## VMoO5 (P4/n)
hybrid DFT (HSE06) results
maximum local spin moment: 0.998 μB
measured: ordered moment 0.41 μB (for V, 2 K, neutron powder diffraction)

## TaMo (Cmmm), +2.4% shear strain between [100] and [010]
DFT (PBEsol) results
electronic DOS in a window of about ±0.2 eV centered on the Fermi energy: 0.718 states/eV per atom
average Fermi velocity: 6.527 10⁵ m/s